Compound  Space group  Case  Theory  Remark  Result  experiment
Sn3CdS4  Pm-3m  -1.6% isotropic strain within the (001) plane  DFT (PBEsol)  -  density of states within about 0.2 eV of the Fermi level 0.161 states/eV per atom; energy relative to the unstrained cell 6.972 meV/atom; mean in-plane stress, positive in tension -2.793 GPa  -
Fe6PtPdAg2  P4mm  constrained to the Fe6PtPdNi2 lattice  DFT (PBEsol)  -  net magnetic moment 1.56 μB per atom  -
Pb2FeNbO6  Fm-3m  +1.6% strain applied along the [110] axis  optB86b-vdW+SOC  not the ground state  density of states within about 0.2 eV of the Fermi level 0.173 states/eV per atom; largest spin moment on one atom 3.928 μB; largest orbital moment on one atom, in size 0.027 μB  unstrained PbFe0.5Nb0.5O3 (alloy, rhombohedral perovskite, R3): ordered moment 0.8 μB (polycrystal, for Fe, 77 K, neutron diffraction)
TiWRu3Co2Ni  I212121  -  SCAN  -  density of states within about 0.4 eV of the Fermi level 0.902 states/eV per atom  -
Ru4CoAu4  I4/mmm  -1.2% isotropic strain within the (100) plane  hybrid DFT (HSE06)  -  calculated band gap 0.00 eV  -
elemental chlorine (Cl)  Cmce  P = 3 GPa  HSE06+D3  -  longest distance from Cl to its first shell of neighbours 1.970 Å; change in volume -24.81 %  -
Au2CdSiSe3Te  Cm  -  HSE03  -  calculated band gap 0.58 eV  -
CsCdCO3F  P-6m2  -  SevenNet-0+D3(BJ) (machine-learned potential)  -  shear modulus (Hill average) 16.37 GPa; Young's modulus (Hill average) 44.86 GPa; elastic constant C11 84.09 GPa; elastic constant C12 46.92 GPa; elastic constant C13 44.70 GPa; elastic constant C33 79.95 GPa  -
VCrB2  C2/m  -  DFT (PBEsol)  -  volume 8.5 Å³ per atom  -
CaSrO4  C2/m  P = 12 GPa  DFT (r2SCAN)  doubtful: two programs disagree under PBEsol  hole mass (harmonic mean over directions) 2.057 m_e  -
alpha-AgGaO2  R-3m  +1.5% biaxial strain in the (0001) plane  hybrid DFT (HSE06)  -  volume 12.4 Å³ per atom  unstrained AgGaO2 (Pna21): volume 13.59 Å³/atom (293 K, diffraction)
Y2Cu2Ge  Cmmm  -  AM05  -  density of states within about 0.2 eV of the Fermi level 0.681 states/eV per atom  -
CdCoSe2  P-4m2  -  hybrid DFT (HSE06)  not the ground state  net magnetic moment 0.75 μB per atom  -
In5AlAs4Sb2  P3m1  -  hybrid DFT (HSE06)  -  formation energy -0.31 eV per atom  -
Ba2TcSe4  I4/mmm  -  LAK  doubtful: it includes the strain energy of another functional's geometry  formation energy -1.27 eV per atom  -
HgBiP  R3m  -  SevenNet-0 (machine-learned potential)  doubtful: it relaxed to a cell whose proportions differ from the given one's by over 8%  lowest optical phonon at the zone centre (negative if imaginary) 23.02 cm⁻¹  -
Pb2LiCuS2F2  P-4m2  -  DFT (PBEsol)  -  formation energy -1.30 eV per atom  -
Zn3In2Se6  R3  +1.5% strain applied along the [11-20] axis  MACE-MPA-0 (machine-learned potential)  -  energy relative to the unstrained cell 0.976 meV/atom; uniaxial stress, positive in tension 0.784 GPa  -
Pt3O8  R-3  +1% isotropic strain within the (0001) plane  DFT-LDA  -  volume 10.3 Å³ per atom  -
NaCl-type plutonium bismuthide  -  -  DFT (r2SCAN)  -  density of states within about 0.2 eV of the Fermi level 2.594 states/eV per atom; mean Fermi velocity 1.225 10⁵ m/s; spin polarisation near the Fermi level 93.69 %; largest spin moment on one atom 5.073 μB  ordered moment 0.5 μB (for Pu)
LiLa2AuO2S2  P-4m2  -  hybrid DFT (HSE06)  -  calculated band gap 2.44 eV  -
LaZnGa3  I-4m2  -  DFT (r2SCAN)  -  lattice constant a 4.348 Å; lattice constant c 10.46 Å; density 6.943 g/cm³; mean distance to the nearest neighbour 2.682 Å; shortest distance from La to its first shell of neighbours 3.314 Å; longest distance from La to its first shell of neighbours 3.401 Å  -
SrPtCu4  P-6m2  -  DFT (PBEsol)  -  formation energy -0.22 eV per atom  -
Sr10N4SeS3  P1  -3% isotropic strain within the (010) plane  HSE03  -  calculated smallest direct gap 1.625 eV; hole mass (harmonic mean over directions) 1.652 m_e; energy relative to the unstrained cell 15.99 meV/atom; mean in-plane stress, positive in tension -3.476 GPa  -
Pt  Fm-3m  -  PET-OMat-S (machine-learned potential)  -  shear modulus (Hill average) 46.08 GPa; Young's modulus (Hill average) 130.2 GPa; elastic constant C11 277.2 GPa; elastic constant C12 237.2 GPa; elastic constant C44 79.71 GPa; Poisson's ratio (Hill average) 0.413  shear modulus 60.9 GPa (annealed), Young's modulus 170 GPa (polycrystal, wire), C11 347 GPa (fcc), C12 250 GPa (single crystal), C44 76.5 GPa (fcc), Poisson's ratio 0.39 (fcc, 293 K)
triiron carbide (Fe3C)  R-3c  parallel spin alignment  OFR2  -  density of states within about 0.2 eV of the Fermi level 0.811 states/eV per atom; spin polarisation near the Fermi level -38.97 %; largest spin moment on one atom 2.107 μB  -
Ca4Ir2Pt2AlGa  C2  -  MACE-MPA-0 (machine-learned potential)  -  bulk modulus 81 GPa  -
orthorhombic barium metatitanate  -  -  r2SCAN+D3(BJ)-ATM  -  volume 12.9 Å³ per atom  volume 12.87 Å³/atom (diffraction)
yttrium triiodide (YI3)  P63/m  -  DFT (r2SCAN)  -  lowest optical phonon at the zone centre (negative if imaginary) 25.27 cm⁻¹  -
VWCN  P3m1  +0.8% strain applied along the [1-100] axis  DFT (r2SCAN)  -  density of states within about 0.2 eV of the Fermi level 0.538 states/eV per atom; energy relative to the unstrained cell 0.947 meV/atom; uniaxial stress, positive in tension 3.228 GPa  -
SrNiF4  Cmcm  -  DFT (r2SCAN)  -  density 4.538 g/cm³; mean distance to the nearest neighbour 2.059 Å; lattice constant a 4.076 Å; lattice constant b 14.50 Å; lattice constant c 5.504 Å; mean distance from the Ni site to its 6 nearest neighbours 1.984 Å  -
Os3Ge  Pm-3m  -  MVS  -  calculated band gap 0.00 eV  -